Crystal  Symmetry  Case  measured  Functional  Remark  Result
RhCuAl2  P4mm  +2% biaxial strain in the (001) plane, other dimensions held  -  PBE  doubtful  average in-plane normal stress (+ tensile, − compressive) 5.271 GPa
ErZrC₂  #166  -  -  PBE+U  -  net spin moment 0.8 Bohr magnetons per atom
CuSn5O6  P4mm  +2.4% biaxial strain in the (001) plane  -  LDA  -  density of states within about 0.4 eV of the Fermi energy 0.166 states/eV per atom; strain energy per atom 11.19 meV per atom; average in-plane normal stress (+ tensile, − compressive) 4.423 GPa
ordered Si₀.₅Sn₀.₅  #156  -  -  r2SCAN  -  Hill shear modulus 42.00 GPa; polycrystalline Young's modulus (Hill) 103.2 GPa; elastic constant C11 127.0 GPa; elastic constant C12 37.65 GPa; elastic constant C13 23.66 GPa
cubic zirconium oxysulfide  -  under biaxial strain of +2.25% in the (001) plane, other dimensions fixed  -  PBEsol  doubtful  strain energy per atom 14.08 meV per atom
B2 YAu  -  -  -  CHGNet 0.3.0 (machine-learned potential)  -  Hill shear modulus 7.59 GPa; polycrystalline Young's modulus (Hill) 22.04 GPa; elastic constant C11 90.30 GPa; elastic constant C12 70.13 GPa; elastic constant C44 6.26 GPa; Hill-averaged Poisson ratio 0.452
tetragonal hafnium oxide  -  -  HfO2 (phase not stated): smallest direct gap 5.9 eV  LDA (VWN)  -  calculated lowest direct band-gap energy E_dir 4.610 eV
Sr₂PbSnO₆  #12  -  -  MACE-MPA-0 (machine-learned potential)  -  Hill shear modulus 55.85 GPa; polycrystalline Young's modulus (Hill) 146.1 GPa
CoAl₂  #164  -  -  LDA  -  net spin moment 0.1 Bohr magnetons per atom
nickel iodide  #12  -  a = 6.765, b = 3.919 Å (quoted from Kuindersma, on the paper's own axes); NiI2 (hexagonal, R-3m): density 5.83 g/cm³  rVV10  -  mass per unit volume 5.837 g/cm³; average nearest-neighbor distance ⟨d_NN⟩ 2.762 Å; a 6.891 Å; cell parameter along the b axis 3.987 Å; cell parameter along the c axis 6.471 Å; angle β between the conventional lattice vectors a and c 90.14 degrees
Ruddlesden-Popper Sr2SnO4  I4/mmm  +2.4% biaxial strain in the (100) plane, other dimensions held  -  rigid-ion Morse (force field)  -  strain energy per atom 13.42 meV per atom; average in-plane normal stress (+ tensile, − compressive) 5.561 GPa
HgAg₃  #221  -  -  LDA  -  cell volume per atom 17 Å³/atom
K₂NaCl₃  #164  under biaxial strain of +1.5% in the (0001) plane  -  MACE-MPA-0 (machine-learned potential)  -  strain energy per atom 1.126 meV per atom; average in-plane normal stress (+ tensile, − compressive) 0.407 GPa
HfPtSi2  Pmc21  -3.6% biaxial strain in the (010) plane  -  TPSS  -  density of states within about 0.2 eV of the Fermi energy 0.463 states/eV per atom
Mg2SnSiN4  I-4  +1% biaxial strain in the (001) plane  -  PBEsol  -  a 4.758 Å; cell parameter along the c axis 8.671 Å; mass per unit volume 4.254 g/cm³; average nearest-neighbor distance ⟨d_NN⟩ 1.889 Å; shortest center-to-vertex distance in the Mg coordination polyhedron 2.080 Å; longest Mg–neighbour distance in the first coordination sphere 2.127 Å
AuCu₅Sn₆  #164  under biaxial strain of +1.5% in the (10-10) plane  -  PET-OMat-S (machine-learned potential)  -  cell volume per atom 20 Å³/atom